## Cs2Se (P63/mmc), at 0.5 GPa
r2SCAN results
calculated minimum direct band gap: 2.595 eV

## beta-silicon nitride (P63/m), -0.5% isotropic strain within the (10-10) plane
PBEsol results
V/N: 10.5 Å^3/atom
measured: unstrained Si3N4 (P63/m): volume 10.39 Å³/atom (150 K, diffraction)

## MnSbTe3 (C2/m)
PBE results
remark: doubtful
DOS near EF (about ±0.2 eV): 0.328 states/eV per atom

## NaSnO3 (P4mm)
PBEsol results
remark: doubtful: the average over energy may be far from the value at the Fermi level itself, and can even change the other way
DOS near EF (about ±0.2 eV): 0.999 states/eV per atom